DFT results

When SnGeSeTe in Pmc21 (+2% biaxial strain in the (100) plane) is calculated with rev-vdW-DF2, the strain energy per atom is 2.783 meV/atom and the avg. in-plane stress (+ = tension) is 0.800 GPa.

When the indium gallium aluminum phosphide In2GaAl2P5 in #8 is calculated with AM05, the calculated band-gap energy is 1.60 eV.

We ran DFT (PBEsol) on InGaPAs in R3m and found that its minimum optical phonon frequency ω_min at the Γ point (imaginary modes negative) is 54.16 cm-1.

When Heusler TiCo2Sn in #225 (+2% uniaxial strain along [110]) is calculated with DFT (PBE), the net magnetic moment μ is 0.50 μB per atom. As measured, unstrained TiCo2Sn (L2_1 Heusler, Fm-3m) has a saturation moment per atom of 0.4925 μB (5 K, SQUID magnetometry).